Simulation summary

We ran PET-OMat-S (machine-learned potential) on L12 AgPt₃ (+1.5% biaxial strain in the (110) plane) and found that its volume per atom is 16 A^3/atom. Measurements on unstrained AgPt3 (Pm-3m) find a volume of 14.83 Å³/atom (diffraction).
We ran PBE+U on Gd2Ir2RhAl9 (Cmcm) and found that its volume per atom is 17 A^3/atom.
When cubic AlCNi₃ (Pm-3m, #221) (+3% uniaxial strain along [110]) is calculated with rev-vdW-DF2, the near-Fermi-level density of states (DOS, window half-width ≈ 0.2 eV) is 0.419 states/eV per atom.
We ran PBEsol on AlGeSiO6 (P2) (+1.6% biaxial strain in the (001) plane) and found that its calculated VBM–CBM gap is 0.0 eV.
We ran PET-OMat-S (machine-learned potential) on rhombohedral FeNi₄Pt₂ (R-3m, #166) (-1.6% biaxial strain in the (0001) plane) and found that its energy difference ΔE with respect to the unstrained lattice is 10.48 meV per atom and its mean in-plane stress (negative in compression) is -8.660 GPa.
We ran PBEsol on tetragonal tungsten silicide (I4/mmm, #139) (-1.2% uniaxial strain along [110]) and found that its lowest q = 0 optical phonon frequency ν_opt (minus sign if imaginary) is 258.1 1/cm.
When monoclinic Bi₃FeMn₂O₉ (C2/m, #12) is calculated with PBE+U, the max. atomic spin moment m_s is 4.290 Bohr magnetons.
When trigonal Nb₂O₉SnSr₃ (P-3m1, #164) is calculated with PBEsol, the mass per unit volume is 5.975 g cm⁻³, the mean distance to the closest neighbouring atom is 2.175 Å, the a-axis lattice constant is 5.725 Å, the c is 6.965 Å and the average distance from the Sn site to its 6 nearest neighbors is 2.037 Å.
We ran PET-OMAD-S (machine-learned potential) on monoclinic NOTa (C2/m, #12) (+0.8% biaxial strain in the (001) plane) and found that its volume per atom is 14 A^3/atom. Measurements on unstrained NOTa (C2/m) find a volume of 13.51 Å³/atom (diffraction).
We ran PBE on monoclinic ordered Si₀.₅Ge₀.₅ (Cm, #8) and found that its calculated VBM–CBM gap is 0.6 eV. Experimentally, Si0.5Ge0.5 (alloy, amorphous) has an optical gap of 1.43 eV (film, hydrogenated a-Si,Ge:H, about 50 at.% Ge, magnetron sputtered, Tauc plot).
When Ni3Si (Pm-3m) is calculated with PBEsol, the volume per atom is 10 A^3/atom.
We ran PET-OMAD-S (machine-learned potential) on tetragonal ordered Zr₀.₅Hf₀.₅C (P4/mmm, #123) (on the lattice of ZrTiC2) and found that its C44 is 128.7 GPa, its VRH Poisson's ratio is 0.254, its aggregate compressional wave velocity V_P is 7.216 km/s, its S-wave velocity of the polycrystalline material is 4.143 km/s and its Debye temperature from elastic constants is 608.5 K.